Simulation summary

Within DFT (r2SCAN), CuZrSi₂ in #129 (-1% biaxial strain in the (001) plane) is found to have a calculated bandgap of 0.00 eV.

AlGa₂InSb₄ in #160 was studied in SevenNet-0 (machine-learned potential), where its average volume per atom equals 31.7 A^3/atom.

Within DFT (PBE), Ti₆BSn₂ in #189 is found to have a density of electronic states g(E) within roughly 0.2 eV on either side of the Fermi level of 0.670 states/eV per atom.

Within r2SCAN+D3(BJ), Ga₄Se₃S in #156 is found to have an electron band mass of 0.20 mₑ.

Cr₂OSeBr₂ in #25 was studied in rev-vdW-DF2, where its magnetic moment equals 1.00 Bohr magnetons per atom.

Within DFT (PBE), Al₂NiTa in #225 is found to have a D_calc of 8.265 g/cm^3, an average distance from each atom to its closest neighbor of 2.676 Å, a lattice parameter a of 6.179 Å and an average nearest-neighbor distance at the 8-coordinate Ta site of 2.676 Å.

ZrLi₂TeO₆ in #146 was studied in r2SCAN+D3(BJ)-ATM+SOC, where its average volume per atom equals 10.6 A^3/atom. Experimentally, it has a volume of 10.70 Å³/atom (diffraction).

Within DFT (PBEsol), Pt₄Ni₄Ge₃Ti₅ in #6 is found to have a density of electronic states g(E) within roughly 0.4 eV on either side of the Fermi level of 0.639 states/eV per atom.

PbTaSe₂ in #187 was studied in revPBE, where its average volume per atom equals 25.4 A^3/atom. Experiment gives it a volume of 23.96 Å³/atom (diffraction).

Within DFT (PBEsol), TaP in #109 (-4.5% uniaxial strain along [100]) is found to have a lowest optical-branch frequency at the BZ center (negative for an imaginary mode) of 142.3 1/cm.

Within DFT (LDA), BiNaO₃ in #12 is found to have an electron band mass of 0.34 mₑ.

Within DFT (PBEsol), Bi₂Rb₃ in #15 is found to have an E_f of -0.33 eV per atom.

Ni₂PtFe₃ in #123 was studied in DFT (PBE), where its E_f equals -0.09 eV per atom.

Within MACE-MPA-0 (machine-learned potential), vacancy-ordered double perovskite PbCs₂Cl₆ is found to have a speed of sound (longitudinal, polycrystalline) of 2.116 km/s, a transverse wave speed cT in a polycrystalline solid of 1.216 km/s and an elastic Debye temperature θD of 121.3 K.

Within DFT (PBEsol), Hf₂GeSn in #156 (on the lattice of Pb2GeSn) is found to have a density of electronic states g(E) within roughly 0.2 eV on either side of the Fermi level of 1.574 states/eV per atom and a mean Fermi speed of 2.331 10⁵ m/s.

Within PBEsol0, 10H-ZnS is found to have a calculated bandgap of 3.79 eV. As measured, ZnS (phase not stated) has a band gap of 3.7 eV (bulk).

Ca₂BrI₃ in #156 was studied in SevenNet-l3i5+D3(BJ) (machine-learned potential), where its GH equals 6.43 GPa, its polycrystalline Young's modulus (Hill) equals 16.71 GPa, its single-crystal elastic constant C11 equals 28.96 GPa, its single-crystal elastic constant C12 equals 10.85 GPa, its single-crystal elastic constant C13 equals 7.91 GPa and its single-crystal elastic constant C33 equals 17.71 GPa.

Within DFT (PBEsol), Sn₃Ge₅ in #215 (on the lattice of Sn3Si5) is found to have an average distance from each atom to its closest neighbor of 2.483 Å and an average nearest-neighbor distance at the 4-coordinate Ge site of 2.513 Å.

alpha′-Ag3In in Pm-3m was studied in DFT (LDA) (remark: without LO-TO splitting), where its ω_max(Γ) equals 166 1/cm.

6R-CaGe2 in R-3m was studied in DFT (PBE), where its E_f equals -0.48 eV per atom.

MoCrN₂ in #164 (+3% biaxial strain in the (0001) plane, other dimensions held) was studied in DFT (PBE) (remark: doubtful), where its average distance from each atom to its closest neighbor equals 2.113 Å, its minimum first-shell coordination distance d_min of N equals 2.084 Å and its longest center-to-vertex distance in the N coordination polyhedron equals 2.200 Å.

Nb₂YLaO₈ in #5 (+1.12% shear strain between [001] and [010]) was studied in HSE06@PBE, where its calculated bandgap equals 5.72 eV.

Within DFT (PBE), LaNi2As2 in I4/mmm (at 1.5 GPa) is found to have an average volume per atom of 17.3 A^3/atom.

Within HSE03, PbSnGe₂Se₄ in #6 (+2.25% biaxial strain in the (001) plane, other dimensions held) is found to have a calculated smallest valence-to-conduction band gap at the same k-point of 1.022 eV.